1. Na₂LiSb (F4̄3m, No. 216), (111) surface plane: r2SCAN+rVV10 (remark: may be polar) surface energy 0.58 J/m²
2. calcite-type SrCO3 (R-3c): r2SCAN+U formation energy -2.50 eV per atom; vs expt.: SrCO3 (strontianite, Pnma): formation enthalpy -291.9 kcal/mol, or -2.532 eV/atom (298 K)
3. MoO₃ (Pnma, No. 62): r2SCAN+U volume 13.1 Å³ per atom; vs expt.: MoO3 (P21/c): volume 13.18 Å³/atom (diffraction)
4. HfGe₄O₁₀ (C2/m, No. 12): r2SCAN meta-GGA volume 10.6 Å³ per atom
5. AlTiAsO₆ (P321, No. 150): HSE06 hybrid DFT static dielectric constant 21.8
6. Ti₂GaGeC (Pnma, No. 62): r2SCAN meta-GGA density 5.66 g/cm³, cohesive energy 5.42 eV/atom, states at Fermi level 0.329 per eV per atom
7. MoZn₄In₈Sn₃Sb₁₆ (P4̄m2, No. 115), (101) surface plane: r2SCAN+rVV10 surface energy 0.66 J/m²
8. Ac₃Ru₄Ge₁₃ (Pm3̄n, No. 223): r2SCAN meta-GGA magnetic moment 0.00 μB per atom
9. RhSbS3 (Pnma): HSE06+D3 theoretical least direct gap 1.58 eV, theoretical band gap with spin-orbit coupling 1.11 eV, density 5.77 g/cm³, energy above competing phases -5 meV/atom
10. Ge3Ir2Te3 (R-3): r2SCAN meta-GGA magnetic moment 0.00 μB per atom
11. CsZr₁₂Si₁₂Te₈Se₄Br (Cmmm, No. 65): r2SCAN+rVV10 magnetic moment 0.00 μB per atom
12. Ta12W4InSe7 (P4mm), (001) surface: r2SCAN+rVV10 surface energy 0.39 J/m²
13. BaNb₂O₆ (Fd3̄m, No. 227): r2SCAN meta-GGA density 5.05 g/cm³, energy above competing phases 143 meV/atom, cohesive energy 6.53 eV/atom; vs expt.: BaNb2O6 (orthorhombic): density 5.44 g/cm³ (298 K)
14. Hf₂BC (Cmcm, No. 63): r2SCAN meta-GGA bulk modulus 218 GPa
15. Cu₁₆Cd₈RuSi₇Te₈S₂₄ (Cm, No. 8): r2SCANh density 4.92 g/cm³, energy above competing phases 83 meV/atom
16. PrNi₄B (P6/mmm, No. 191): r2SCAN meta-GGA elongation of the equilibrium shape 1, flatness of the equilibrium shape 1.06, share of the equilibrium shape on its main form of face 34 %, mean surface energy of the equilibrium shape 1.88 J/m², formation energy of a 5 nm particle -0.185 eV per atom, sphericity of the equilibrium shape 0.97
17. ScGe₆Te₂ (R3̄m, No. 166): r2SCAN meta-GGA volume 26.0 Å³ per atom
18. stibioclaudetite (SbAsO₃): r2SCAN+D4 shear modulus 18 GPa, Young's modulus 42 GPa
19. Heusler Fe₂TiSn (Fm3̄m, No. 225), (311) surface plane: r2SCAN+rVV10 surface energy 2.16 J/m²
20. Ni8O7(O2) (R-3m): r2SCAN+U+rVV10 formation energy -1.13 eV per atom
21. Ca₈Ga₁₂O₂₅(O₂) (R3m, No. 160): HSEsol theoretical least direct gap 4.53 eV, theoretical band gap with spin-orbit coupling 4.48 eV, density 3.66 g/cm³, energy above competing phases 45 meV/atom
22. KU₂Pt₄ (Immm, No. 71): r2SCAN meta-GGA bulk modulus 96 GPa
23. Sm2AlCrO6 (P21/c): r2SCAN+U density 7.24 g/cm³, energy above competing phases 5 meV/atom
24. Zn₂MnTe₃ (Cmc2₁, No. 36), neutral vacant manganese site (Va_Mn), under manganese-rich conditions: r2SCAN meta-GGA formation energy 2.67 eV
25. BaTh₂W₆Si₆C₃ (P4/mmm, No. 123): r2SCAN meta-GGA surface energy of the lowest termination of the easiest face 0.15 J/m², work function of the lowest termination of the easiest face 2.16 eV
26. CuMg₈Mn₇O₂₄ (P1̄, No. 2): r2SCAN+U formation energy -2.27 eV per atom
27. CsNa2Si17 (Fd-3m): r2SCAN meta-GGA formation energy -0.05 eV per atom
28. Os₃Zn₂B₂ (P6₃/mmc, No. 194): r2SCAN meta-GGA formation energy -0.09 eV per atom
29. SrPb₄Bi₅Cu₅O₁₀Se₅ (P4/n, No. 85): r2SCAN meta-GGA magnetic moment 0.00 μB per atom
30. hexagonal YAlO₃: r2SCAN+U, at the ground state's structure estimated depth of Ce³⁺'s 5d level below the conduction band 0.05 eV
31. PrNi₂Sb₂ (P4/nmm, No. 129), (101) surface plane, without spin polarization: r2SCAN meta-GGA work function 3.38 eV
32. Cs₂CaP₂S₆ (P2₁/c, No. 14): DD-r2SCANH with spin-orbit coupling theoretical band gap 5.14 eV